Calculated properties

Task: estimate the HSE06 result for ordered Zr<sub>0.5</sub>Ti<sub>1.5</sub>B (space group P-1, triclinic) (-0.75% (100) biaxial strain).
Answer: computed band gap 0.00 eV

Task: estimate the WC result for hexagonal chromium disilicide (-1.5% (0001) biaxial strain).
Answer: volume 11.4 Å³/atom
In experiments on unstrained CrSi2 (P6422), the volume is 12.02 Å³/atom (diffraction).

Q: What does PBEsol give for Ta3NbCo8Ga4 (space group Pm-3m) (spins alternating (110) planes)?
A: The magnetic moment is 0.00 μB/atom.

Task: estimate the r²SCAN result for Ba1 Pb3 (space group R-3m, rhombohedral) (-1.6% (0001) biaxial strain).
Answer: strain normal to the (0001) plane 1.013 %

Task: estimate the revTPSS result for Sc4BAs2 (space group I4/mmm).
Answer: density of states within about 0.2 eV of the Fermi level 0.624 states/eV per atom

Task: estimate the SevenNet-l3i5 (machine-learned potential) result for Al2 Co2 Ir1 Mn2 Ni1 (space group Imma, orthorhombic) (remark: without LO-TO splitting).
Answer: highest zone-center phonon 348 cm-1

Q: What does r2SCAN+D4 give for Al1 Mg2 Zn1 (space group P6<sub>3</sub>/mmc, hexagonal) (remark: doubtful: it includes the strain energy of another functional's geometry)?
A: The formation energy is 0.05 eV/atom.

Q: What does PBEsol give for Au1 Ba1 F5 (space group P-1, triclinic) (remark: doubtful)?
A: The electron effective mass is 2.12 m_e.

Task: estimate the GFN1-xTB (tight binding) result for C4 Si3 Ti1 (space group Amm2, orthorhombic).
Answer: lowest optical phonon at the zone centre (negative if imaginary) 161.7 cm⁻¹

Q: What does PBEsol give for Hf1 Mo2 O10 Ti1 (space group P-1, triclinic)?
A: The formation energy is -2.49 eV/atom.

Task: estimate the PET-OMAD-S (machine-learned potential) result for As2 Hf1 Sn2 Zr1 (space group P4mm, tetragonal).
Answer: volume 21.1 Å³/atom

Q: What does MACE-MPA-0+D3(BJ) (machine-learned potential) give for carbon dioxide (space group P4<sub>2</sub>/mnm, tetragonal) (remark: doubtful: it relaxed to a cell whose proportions differ from the given one's by over 8%)?
A: The volume is 17.1 Å³/atom.
In experiments on CO2 (Pa-3), the volume is 14.82 Å³/atom (150 K, diffraction).